HSE06 gives N4 Nb2 Ta1 V1 (Pmm2) a calculated E_gap of 0.00 eV.
HSE06 gives Hg1 Pb5 Se3 Te3 (P3m1) a calculated E_gap of 0.84 eV.
r²SCAN gives Cd1 Hg2 Te3 (Imm2) (on the lattice of Hg2ZnTe3) a calculated E_gap of 0.21 eV.
HSE06 predicts that F1 Lu1 Se1 (P4/nmm) has a calculated E_gap of 1.96 eV.
HSE06 predicts that Al1 In2 Lu1 (P4/mmm) has a calculated E_gap of 0.00 eV.
r²SCAN gives monoclinic zirconia (at 15 GPa) a calculated E_gap of 4.82 eV. As measured, ZrO2 (P21/c) at ambient pressure has a band gap of 5.3 eV.
HSE06 predicts that Cu1 H3 Sr1 (Cmc21) (at 10 GPa) has a calculated E_gap of 2.40 eV.
GGA-PBEsol predicts that Cu3 Ga2 Y1 (Cmmm) has a calculated E_gap of 0.00 eV.
LDA gives titanium monofluoride (R-3m) (-2% biaxial strain in the (0001) plane) a calculated E_gap of 0.00 eV.
HSE12s predicts that ordered Hf0.5Ti0.5Ag (P4mm) has a calculated E_gap of 0.00 eV.
r²SCAN gives C2 Hf3 (P-3m1) a calculated E_gap of 0.00 eV.
r²SCAN0 gives Cd1 In1 P1 S1 (R3m) a calculated E_gap of 2.55 eV.
HSE06 gives ordered ZnSe0.5Te0.5 (R3m) (+3% biaxial strain in the (0001) plane) a calculated E_gap of 1.50 eV. In experiments on unstrained ZnSe0.5Te0.5 (alloy, F-43m), the band gap is 2.3 eV.
GGA-PBEsol predicts that Ba4 Hf3 O10 (I4/mmm) (at 8 GPa) has a calculated E_gap of 3.57 eV.
HSE06 predicts that CaPbSe2 (R-3m) has a calculated E_gap of 2.02 eV.
GW (G0W0@HSE06) gives Ca2Mg4SSe5 (P-1) a calculated E_gap of 4.09 eV.
MS-PBEl predicts that Al2 Cu1 Ni1 Ru2 Ti2 (P-4m2) has a calculated E_gap of 0.00 eV.
HSEsol predicts that Mo2 Ru3 Ti1 (P4/mmm) has a calculated E_gap of 0.00 eV.
HSE06+D3(BJ) gives gallium(III) sulfide (Cmc21) a calculated E_gap of 2.64 eV. As measured, Ga2S3 (α) has an optical gap of 3.42 eV (77 K).
HISS gives Ge1 Si1 Ta1 (C2/m) a calculated E_gap of 0.00 eV. When Ge1 Si1 Ta1 (phase not stated) is measured, the band gap is 0 eV (metallic, no gap).
HSEsol predicts that Ir1 O4 Pt1 (Cmmm) (remark: doubtful: the cells may be in different spin or electronic states, so their differences needn't come from the stated change) has a calculated E_gap of 0.00 eV.
optB88-vdW gives tantalum monoxide (P4/nmm) a calculated E_gap of 0.00 eV.
optB88-vdW gives BaRh3B2 (P6/mmm) (-2% biaxial strain in the (0001) plane) a calculated E_gap of 0.00 eV.
HSE06 gives Ir4 Pt1 Ti1 (F-43m) a calculated E_gap of 0.00 eV.
r²SCAN+D3(BJ) gives C1 Hf1 N3 Ti3 (I4mm) a calculated E_gap of 0.00 eV.
HSE12s predicts that Al2 Pd1 Pt1 (P4/mmm) (on the lattice of Mg2PtPd) has a calculated E_gap of 0.00 eV.
HSE06 gives MgTi5 (P-6m2) (at 5 GPa) a calculated E_gap of 0.00 eV.
HSE06 gives B2 N1 P1 (Pmn21) (at 12 GPa) a calculated E_gap of 1.03 eV.
r²SCAN gives Al4 Co1 Ru2 (R-3m) (+2% uniaxial strain along [11-20], other dimensions held) a calculated E_gap of 0.00 eV.
B3PW91 predicts that Ag2 K2 S4 Th1 (C2/m) (+0.8% uniaxial strain along [100]) has a calculated E_gap of 2.85 eV.
HISS predicts that Ba3 Ga1 N3 (P63/m) has a calculated E_gap of 1.52 eV.
HSE06 predicts that ordered Zn0.5Cd0.5Te (P-4m2) has a calculated E_gap of 1.76 eV.